Computed values

| compound | space group | case | functional | computed min. direct gap [eV] | expt. |
|---|---|---|---|---|---|
| Bi2OSe2 | P4/nmm | - | r²SCAN | 1.007 | - |
| YScN2(110) slab | P4/mmm | 11.7 Å thick | HSE03 | 0.783 | - |
| Hf2ZrS2Se4 | Cm | - | r2SCAN+D3(BJ) | 1.600 | - |
| GaAlN2(11-20) slab | P3m1 | 9.4 Å thick | HSE06@PBE | 3.616 | - |
| hexagonal Na3Sb | - | - | GGA-PBE | 0.499 | band gap = 1.1 eV (hexagonal, Na3As type, n-type) |
| CdZnO2 | P3m1 | - | HSE03 | 1.280 | - |
| monoclinic InNbO4(001) slab | - | 7.7 Å thick | LDA | 2.530 | - |
| Pb2SSe | R-3m | - | LDA | 0.387 | PbS0.5Se0.5 (alloy, Fm-3m): band gap = 0.33 eV (300 K) |
| Si3N4 | - | film, in (0001) orientation,, ≈7 Å thick, N → Sb substitution at the outermost N sites | GGA-PBE | 1.584 | - |
| 1T-HfSe2 | P-3m1 | sheet, 3 layers | LDA | 1.347 | bulk HfSe2 (1T, P-3m1): smallest direct gap = 2.02 eV (reflectivity) |
| InAl2P3 | P3m1 | (11-20) surface, 6.0 Å film | GGA-PBE | 0.675 | - |
| rhombohedral GeTe | - | - | LDA | 0.740 | - |
| 2H-SnS2 | P-3m1 | freestanding sheet, N = 2 layers | r2SCAN+D3(BJ) | 2.070 | bulk SnS2 (CdI2 type, P-3m1): smallest direct gap = 2.88 eV (single crystal, forbidden direct transitions, optical absorption) |
| Al2NP(11-20) slab | R3m | 8.6 Å thick | HSE06 | 1.788 | - |
| AgInI4 | P2/m | - | r²SCAN | 1.152 | - |
| FeOCl-type ZrNBr | - | freestanding sheet, N = 2 layers | LDA | 1.669 | - |
| Sn2SSe | Pmn21 | (100) surface, 8.2 Å film | HSE06@PBE | 1.570 | - |
| SiGe | C2/c | (001) surface, 5.6 Å film, hydrogen-capped | LDA | 2.155 | - |
| NaYF4(11-20) slab | R-3m | 7.9 Å thick | PBE0@PBE | 9.047 | - |
| TeO2 | P212121 | - | HSE06@PBE | 4.272 | TeO2 (alpha-TeO2 (paratellurite), P41212): smallest direct gap = 3.79 eV (powder, diffuse reflectance spectroscopy) |
| AlSb | F-43m | - | HSE06@PBE | 2.135 | smallest direct gap = 2.22 eV |
| Ga4AlN3P2(11-20) slab | R3m | 5.1 Å thick | r²SCAN | 1.209 | - |
| In2S3 | R-3m | freestanding sheet, N = 3 layers | PBE+D3(BJ) | 1.086 | bulk In2S3 (β, I41/amd): smallest direct gap = 2.0 eV (300 K, optical) |
| InAs | - | film, in (110) orientation,, ≈9 Å thick, As → N substitution at the outermost As sites | GGA-PBE | 0.197 | - |